Simulation summary

mBEEF predicts that Mg3Y2Sc (P4/mmm) has a formation enthalpy of -0.11 eV atom⁻¹.
When unstrained VRh3 (Pm-3m) is measured, the volume is 13.66 Å³/atom (diffraction). rev-vdW-DF2 gives L12 VRh$_3$ (under uniaxial strain of -1.5% in the [111] direction) a mean atomic volume of 13.4 Å3/atom.
r2SCAN meta-GGA predicts that Sc$_4$Ag$_4$AlIn$_3$ intermetallic (Imm2, orthorhombic) has an electronic density of states near the Fermi level (within about 0.4 eV) of 0.645 states/eV per atom, a frequency of the highest optical mode at Γ in the computed cell of 281.0 cm^-1 and a ΔE$_{mix}$ vs. P-6m2 ScAgIn and P-6m2 ScAgAl of 3.062 meV/atom.
MACE-MPA-0 (machine-learned potential) gives PtSiO$_3$ (C2/m, monoclinic) (remark: doubtful: it includes the strain energy of another functional's geometry) a formation enthalpy of -1.74 eV atom⁻¹.
DFT (PBEsol) gives Li$_2$GaO$_2$F (P-3m1, trigonal) a bulk modulus B of 112 GPa.
r2SCAN meta-GGA gives TaPt$_8$ intermetallic (I4/mmm, tetragonal) (under uniaxial strain of -0.8% in the [100] direction) (remark: without LO-TO splitting) a highest-frequency Γ mode without LO–TO splitting of 179 cm^-1.
HSE06 hybrid DFT gives Ba$_3$SrSn$_8$ intermetallic (Pmn2$_1$, orthorhombic) a mean atomic volume of 36.0 Å3/atom.
DFT (PBEsol) predicts that the strontium silicide SrSi$_2$ (P6$_3$/mmc, hexagonal) has a minimum optical phonon frequency ω$_{min}$ at the Γ point (imaginary modes negative) of 77.51 cm^-1, a phonon contribution to the basal-plane electrical resistivity at room temperature of 23.50 μΩ-cm, a phonon-limited resistivity along the c axis at room temperature of 50.47 μΩ-cm, an electron-phonon coupling constant λ of 0.575 and an electronic mean free path at room temperature of 5.916 nm.